DFT results

crystal; symmetry; functional; remark; E_f [eV/atom]; experiment
Al₉MoTaTi; Fmm2, No. 42; PBE; -; -0.4; -
lithium indate (LiInO₂); Cmmm, No. 65; SevenNet-l3i5 (machine-learned potential); -; -1.7; -
rock-salt lutetium monosulfide; -; PBE; -; -1.9; formation enthalpy -416.6 kJ/mol (powder, 298 K, Knudsen effusion mass spectrometry with Gibbs-Duhem integration)
WTaHf; Imma, No. 74; PBE; -; -0.1; -
NbTaLi₂O₆; C2, No. 5; PBE; doubtful: it includes the strain energy of another functional's geometry; -2.6; -
TaNbSe5; Pm; PET-OMAD-S (machine-learned potential); -; -0.4; -
cubic barium titanium oxide; Pm3̄m, No. 221; PBEsol; doubtful: it includes the strain energy of another functional's geometry; -3.2; BaTiO3 (P4mm): formation enthalpy -1659.8 kJ/mol (298 K)
CoFe₇; Im3̄m, No. 229; PBE; doubtful: it includes the strain energy of another functional's geometry; 0.0; -
cesium hexachlorobismuthate(III) (Cs₃BiCl₆); Fm3̄m, No. 225; r2SCAN; -; -1.8; -
disilver selenide (Ag₂Se); I4/mmm, No. 139; r2SCAN; -; -0.1; Ag2Se (P212121): formation enthalpy -9 kcal/mol (298 K)
NiAgRh₆; P6̄m2, No. 187; MACE-MPA-0 (machine-learned potential); -; 0.2; -
MoTiN₂; P6̄m2, No. 187; PBEsol; -; -1.2; -
LiSrIn3P4; P-43m; PBE; -; -0.4; -
AlGaIn₂O₆; R3, No. 146; MS2; doubtful: it includes the strain energy of another functional's geometry; -2.0; -
Ag₃Co₃Fe₂; P4mm, No. 99; PBEsol; doubtful: it includes the strain energy of another functional's geometry; 0.3; -
ZrTi₂SrO₆; P4/mmm, No. 123; PBE; doubtful: it includes the strain energy of another functional's geometry; -2.9; -
Hg₃PtSe₃Te; P4/mmm, No. 123; PBEsol; -; 0.0; -
Cr₃Nb₁₀Si; P6₃/mmc, No. 194; PBE; -; 0.1; -
Ti4Si3Ge; Cmmm; PBE; doubtful: it includes the strain energy of another functional's geometry; -0.5; -
hafnium zirconate (HfZrO₄); Cmmm, No. 65; LDA; doubtful: it includes the strain energy of another functional's geometry; -3.8; -
M-yttrium orthotantalate; -; PBE; doubtful: it includes the strain energy of another functional's geometry; -3.3; formation enthalpy -2067 kJ/mol (powder, 298 K, oxide melt solution calorimetry)
Pt₂Te₂SeS; P3m1, No. 156; r2SCAN+rVV10; doubtful: it includes the strain energy of another functional's geometry; -0.4; -
GaAlB2N4; P3m1; revPBE+D3(BJ); -; -0.2; -
Pb₈SSe₇; Pmmm, No. 47; r2SCAN+rVV10; -; -0.7; -